When BaIBr (barium bromide iodide) in Pnma, #62 is calculated with PBEsol, the static dielectric constant is 9.6. Experiment gives it a static permittivity of 9.93 (orthorhombic, capacitance measurement).